First-principles data

According to DFT-r2SCAN, KIO3 (potassium iodate) (space group P1) (remark: without LO-TO splitting) has a highest optical phonon frequency at Γ of 805 cm^-1.
According to r2SCAN+rVV10, CsCl-type TlBr (space group Pm-3m) (remark: without LO-TO splitting) has a highest optical phonon frequency at Γ of 45 cm^-1. Measurements on it find a zone-centre TO phonon of 43 cm⁻¹ (infrared reflectivity oscillator fit).
According to DFT-r2SCAN, CsLiCdS2 (space group P3m1) (remark: without LO-TO splitting) has a highest optical phonon frequency at Γ of 322 cm^-1.
According to r2SCAN+rVV10, K2TeS2 (space group Imm2) (remark: without LO-TO splitting) has a highest optical phonon frequency at Γ of 289 cm^-1.
According to DFT-r2SCAN, K2HfF6 (potassium hexafluorohafnate) (space group C2/c) (remark: without LO-TO splitting) has a highest optical phonon frequency at Γ of 548 cm^-1.
According to DFT (LDA), rhombohedral barium titanate (remark: without LO-TO splitting) has a highest optical phonon frequency at Γ of 511 cm^-1. Measurements on BaTiO3 (R3m) find a highest zone-centre phonon of 522 cm⁻¹ (single crystal, Raman scattering).
According to DFT-r2SCAN, K2PdCl4 (potassium tetrachloropalladate(II)) (space group P4/mmm) (remark: without LO-TO splitting) has a highest optical phonon frequency at Γ of 322 cm^-1. Experiment gives it a highest zone-centre phonon of 336 cm⁻¹ (vibrational spectroscopy).
According to DFT-r2SCAN, CeP2O7 (space group Pca2_1) (remark: without LO-TO splitting) has a highest optical phonon frequency at Γ of 1207 cm^-1.
According to r2SCAN+rVV10, KBaP (space group Pnma) (remark: without LO-TO splitting) has a highest optical phonon frequency at Γ of 234 cm^-1.
According to DFT-r2SCAN, ordered K0.75Na0.25F (space group Pm-3m) (remark: without LO-TO splitting) has a highest optical phonon frequency at Γ of 253 cm^-1.
At the r2SCAN+rVV10 level, CsNi2Se3 (space group R-3m) (remark: without LO-TO splitting) shows a highest optical phonon frequency at Γ of 294 cm^-1.
At the r2SCAN+rVV10 level, RbTaOCl4 (space group Pmn2_1) (remark: without LO-TO splitting) shows a highest optical phonon frequency at Γ of 596 cm^-1.
At the DFT-r2SCAN level, ordered K0.5Na0.5N3 (space group P4/nbm) (remark: without LO-TO splitting) shows a highest optical phonon frequency at Γ of 2142 cm^-1.
According to DFT-r2SCAN, thortveitite-type Sc2Ge2O7 (space group C2/m) (remark: without LO-TO splitting) has a highest optical phonon frequency at Γ of 1032 cm^-1.
At the r2SCAN+D4 level, HgBrF (space group Pmmn) (remark: without LO-TO splitting) shows a highest optical phonon frequency at Γ of 308 cm^-1.
According to r2SCAN+rVV10, RbNa2Nb3O9 (space group P3c1) (remark: without LO-TO splitting) has a highest optical phonon frequency at Γ of 915 cm^-1.
According to DFT-r2SCAN, ScZn3P3 (space group R3m) (remark: without LO-TO splitting) has a highest optical phonon frequency at Γ of 374 cm^-1.
According to DFT-r2SCAN, RbBe2F5 (space group R32) (remark: without LO-TO splitting) has a highest optical phonon frequency at Γ of 980 cm^-1.
According to r2SCAN+rVV10, LuInS2 (space group R-3m) (remark: without LO-TO splitting) has a highest optical phonon frequency at Γ of 283 cm^-1.
According to DFT-r2SCAN, LiAlS2 (space group I-42d) (remark: without LO-TO splitting) has a highest optical phonon frequency at Γ of 441 cm^-1.
According to DFT-PBE, SnB2O3F2 (space group P31m) (remark: without LO-TO splitting) has a highest optical phonon frequency at Γ of 1025 cm^-1.
At the r2SCAN+rVV10 level, K2Ti2O5 (potassium dititanate) (space group C2/m) (remark: without LO-TO splitting) shows a highest optical phonon frequency at Γ of 910 cm^-1.
At the DFT-r2SCAN level, CsRb2LuF6 (space group P2_1) (remark: without LO-TO splitting) shows a highest optical phonon frequency at Γ of 478 cm^-1.
According to r2SCAN+rVV10, Tl2Po2O5 (space group I-4m2) (remark: without LO-TO splitting) has a highest optical phonon frequency at Γ of 649 cm^-1.
According to r2SCAN+rVV10, Li2ZnSiTe4 (space group I-42m) (remark: without LO-TO splitting) has a highest optical phonon frequency at Γ of 386 cm^-1.
According to DFT-HSE06, Ba2B3S6I (space group R32) (remark: without LO-TO splitting) has a highest optical phonon frequency at Γ of 956 cm^-1.
At the r2SCAN+rVV10 level, LiAgZnS2 (space group P2/m) (remark: without LO-TO splitting) shows a highest optical phonon frequency at Γ of 415 cm^-1.
According to DFT-r2SCAN, KTaW2O9 (space group P3m1) (remark: without LO-TO splitting) has a highest optical phonon frequency at Γ of 1017 cm^-1.
According to DFT-r2SCAN, LiTmO2 (space group P21/c) (remark: without LO-TO splitting) has a highest optical phonon frequency at Γ of 668 cm^-1.
At the DFT-r2SCAN level, CsNbWO6 (space group Ima2) (remark: without LO-TO splitting) shows a highest optical phonon frequency at Γ of 965 cm^-1.
At the DFT-r2SCAN level, LaPtSb (space group F-43m) (remark: without LO-TO splitting) shows a highest optical phonon frequency at Γ of 152 cm^-1.
According to DFT-r2SCAN, NaYF4 (space group P4/mmm) (remark: without LO-TO splitting) has a highest optical phonon frequency at Γ of 422 cm^-1.